GaInAg2Te4 in Fmm2, no. 42, +2.4% uniaxial strain along [010]
functional: LDA
lattice constant a: 8.775 Å
lattice constant b: 9.016 Å
lattice constant c: 12.41 Å
density: 6.159 g/cm³
mean distance to the nearest neighbour: 2.674 Å
shortest distance from In to its first shell of neighbours: 2.812 Å

PtCoW2P2 in Pmn2_1, no. 31, -0.5% biaxial strain in the (001) plane
functional: PBE
density of states within about 0.4 eV of the Fermi level: 0.611 states/eV per atom
energy relative to the unstrained cell: 0.868 meV/atom
mean in-plane stress, positive in tension: -1.965 GPa

ZrHfGe2O8 in P-4m2, no. 115
functional: SevenNet-l3i5 (machine-learned potential)
volume: 11.0 Å³/atom

WMoS2Se2 in Pm, -4.5% biaxial strain in the (001) plane
functional: PBE+D3(BJ)
remark: doubtful
mean electron mass: 0.42 m_e

Sc2InN3 in Immm
functional: SCAN
remark: doubtful: it includes the strain energy of another functional's geometry
energy of formation: -1.42 eV/atom

Bi3SbTe6 in R3m, no. 160, -2% biaxial strain in the (0001) plane
functional: LDA
calculated smallest direct gap: 0.274 eV

ordered Sn0.5Si0.5O2 in Pmma, no. 51, at 1.5 GPa
functional: r2SCAN
lattice constant a: 5.501 Å
lattice constant b: 5.680 Å
lattice constant c: 8.378 Å
density: 2.674 g/cm³
mean distance to the nearest neighbour: 1.699 Å
shortest distance from O to its first shell of neighbours: 1.601 Å

SnRb4S4 in P-43m, no. 215
functional: LDA
volume: 30.9 Å³/atom
lab value: SnRb4S4 (P-43n): volume = 33.81 Å³/atom (294 K, diffraction)

SnCu3 in P6_3/mmc, no. 194
functional: r2SCAN
remark: doubtful
density of states within about 0.2 eV of the Fermi level: 0.281 states/eV per atom

Ru2BiKO6 in Imm2, no. 44, -3% uniaxial strain along [001]
functional: r2SCAN
volume: 12.0 Å³/atom

PdLi2O2 in Immm, no. 71, +3% biaxial strain in the (100) plane, other dimensions held
functional: PET-OMat-S (machine-learned potential)
remark: without LO-TO splitting
top optical phonon: 512 cm-1

NbAg3S4 in P-43m, no. 215
functional: PBEsol
remark: doubtful
mean electron mass: 1.34 m_e

ordered W0.625Mo0.375 in P2, no. 3
functional: PBE
volume: 16.0 Å³/atom

TaInO4 in Cmmm, no. 65, -2% biaxial strain in the (100) plane
functional: PBE
longest distance from In to its first shell of neighbours: 2.200 Å
strain normal to the (100) plane: 0.788 %

Ru2AgCo in P6/mmm, no. 191
functional: MACE-MPA-0 (machine-learned potential)
shear modulus (Hill average): 47.69 GPa
Young's modulus (Hill average): 127.6 GPa
elastic constant C11: 222.7 GPa
elastic constant C12: 110.0 GPa
elastic constant C13: 78.41 GPa
elastic constant C33: 206.1 GPa

Nb2TaP3 in Cmmm, no. 65
functional: MACE-MPA-0 (machine-learned potential)
bulk modulus: 204 GPa